Simulation summary

At the PBE0 level, CsHfF5 (Cmm2) shows a formation energy of -3.67 eV per atom. According to HSE06, PbB2O3F2 (P31m) has a formation energy of -2.49 eV per atom. According to PBE, Zr2Co (I4/mcm) has a formation energy of -0.27 eV per atom. As measured, it has a formation enthalpy of -79.19 kJ/mol (298 K, direct synthesis calorimetry). At the r²SCAN level, LiFeRuO4 (Imma) shows a formation energy of -1.58 eV per atom.